HfNb2Cr2N5 in Imm2 was studied in PBEsol+DMFT, where its computed bandgap equals 0.0 eV.
Within HSE06+D3, ZrAs2O6F2 in P-3m1, #164 (on the lattice of ZrP2O6F2) is found to have a computed bandgap of 6.2 eV.
GaAl4N2P3 in I-4m2 (+0.5% uniaxial strain along [001]) was studied in HSE06, where its computed bandgap equals 0.6 eV.
Ra4SrTe5 in R-3m, #166 (on the lattice of Ba4SrTe5) was studied in r2SCAN, where its computed bandgap equals 2.0 eV.
Within PBE0, CaSiF6 in R-3, #148 (+2% uniaxial strain along [0001]) is found to have a computed bandgap of 10.5 eV.
In5GaP3As3 in Cm was studied in LDA (remark: doubtful: the gap is so narrow that the bands may be crossed or inverted), where its computed bandgap equals 0.1 eV.
Within HSE06, Ti4C2TeSe in P-6m2, #187 (on the lattice of Zr4C2TeSe) is found to have a computed bandgap of 0.0 eV.
Within mBEEF, Ca2Ir3As4 in P4mm, #99 is found to have a computed bandgap of 0.0 eV.
CaLaSe2 in P4/mmm, #123 (-1.5% biaxial strain in the (001) plane) was studied in PBEsol+SOC, where its computed bandgap equals 0.0 eV.
RhPdNi2Sn2 in P4mm, #99 was studied in PBEsol, where its computed bandgap equals 0.0 eV.
scheelite-type NaO4I in I41/a, #88 (+1% biaxial strain in the (001) plane, other dimensions held) was studied in HSE06@PBE, where its computed bandgap equals 3.9 eV.
C17H13F3O5S in P-1 (at 2 GPa) was studied in HSE06+D3(BJ) (remark: doubtful: the cell isn't fully relaxed), where its computed bandgap equals 2.2 eV.
Within evGW0@PBEsol, Ba2ZrTiO6 in P4/mmm, #123 is found to have a computed bandgap of 3.9 eV. As measured, Ba2ZrTiO6 (alloy, Pm-3m) has a band gap of 3.3 eV (diffuse reflectance).
Sr4MgS5 in I4/mmm, #139 was studied in PBEsol, where its computed bandgap equals 2.1 eV.
Within PBEsol+D3, AgNCO in Cmcm, #63 (at 8 GPa) is found to have a computed bandgap of 1.4 eV. When AgNCO (Cmcm) at ambient pressure is measured, the optical gap is 4.0 eV (optical).
Within HSE06, Ir2CoPtSi2 in P3m1, #156 is found to have a computed bandgap of 0.0 eV.
orthorhombic ZnSiN2 was studied in HSE06, where its computed bandgap equals 4.8 eV.
Within HSE06, MoRuIrO6 in P-3m1, #164 is found to have a computed bandgap of 0.0 eV.
Within PBEsol, Sc3PtNi2 in P4/mmm, #123 is found to have a computed bandgap of 0.0 eV.
Pb2Cd2SSe3 in Cm, #8 (at 4.5 GPa) was studied in GLLB-SC, where its computed bandgap equals 0.9 eV.
Ta3N5 in Cmcm (+3% uniaxial strain along [100]) was studied in HSE06@PBE, where its computed bandgap equals 2.3 eV.
Within PBEsol, IrCo4NiGa2 in R-3m, #166 is found to have a computed bandgap of 0.0 eV.
Pd3In2Sn3 in R-3m, #166 (at 5 GPa) was studied in MS-PBEl, where its computed bandgap equals 0.0 eV.
Within LDA, CeNi in Pm-3m, #221 is found to have a computed bandgap of 0.0 eV. Experimentally, CeNi (Cmcm) has a band gap of 0 eV (a metal, no gap).